Cs3Al2F9 (P63/mmc): theory against experiment

Volume: calculated: DFT-r2SCAN 17.53 Å³/atom | experiment: 17.80 Å³/atom (295 K, diffraction)